Calculated properties

According to DFT (PBEsol), ordered Si0.5Ge0.5O2 in C2 has an electron effective mass of 0.51 m_e.
At the r2SCAN meta-GGA level, the MoSn2O6 (001) surface in P42/mnm (19.4 Å film) shows a magnetic moment of 0.1 μB/atom.
According to PET-MAD-S 1.6 (machine-learned potential), YRh2Bi2 in Pmmn has a formation energy of -0.5 eV/atom.
At the r2SCAN meta-GGA level, the GaB2P3 (100) surface in Imm2 (10.1 Å film) shows an electron affinity of 4.8 eV.
According to r2SCAN+D3(BJ), Sc6SiGe2Br6 in C2/m has an energy of mixing from Sc2GeBr2 and Sc2SiBr2 in the R-3m structure of 0.110 meV/atom.
According to r2SCAN meta-GGA, Hf2NbIr9 in P-3m1 has a bulk modulus of 313 GPa.
According to HSE12s+SOC, SrCa2Au in P4mm has a theoretical band gap of 0.0 eV.
According to vdW-DF3-opt1, MgZr3N4 in I4/mmm has a density of states within about 0.2 eV of the Fermi level of 0.224 states/eV per atom.
According to HISS, S_Te (site 1 of 2) in ordered CdSe0.6Te0.4 in Cm (1 in 6) has a theoretical widest gap near the Fermi level of 1.296 eV and a theoretical gap between filled and empty levels of 1.296 eV. Experimentally, CdSe0.6Te0.4 (hexagonal, P63mc) has a band gap of 1.55 eV (film, optical absorption).
According to rev-vdW-DF2, a 2D form of CdAt2 in P-3m1 (2 layers) has a cleavage energy of 0.2 J/m2.
According to r2SCAN meta-GGA, V_In⁰ in Rh7In in Fm-3m (32-atom cell, In-rich) has a formation energy of 2.5 eV.
At the r2SCAN meta-GGA level, Cr_Au in A15 Ta3Au (1 in 8) shows a substitution energy of -0.2 eV.
According to r2SCAN meta-GGA, Cu_Ni in MnFe2Ni in P4mm (1 in 9) (remark: doubtful: it includes the strain energy of another functional's geometry) has a substitution energy of 0.5 eV.
At the r2SCAN+D3(BJ) level, the (100) surface of Pd3Au8 in C2/m (8.6 Å film) (remark: doubtful: it includes the strain energy of another functional's geometry) shows a surface energy of 1.8 J/m2.
According to r2SCAN meta-GGA, Cd substituting for In (8-fold site) in La3YIn4 in P4/mmm (1 in 16) has a lattice constant a of 3.882 Å, a lattice constant c of 15.81 Å, a mean distance from the doped site to its 8 nearest neighbours of 3.418 Å and a change in volume per atom of -0.139 %.
According to r2SCAN meta-GGA, O_i⁰ in Nb3Cu in P4/nmm (32-atom cell) has a largest shift of a host atom of 0.300 Å.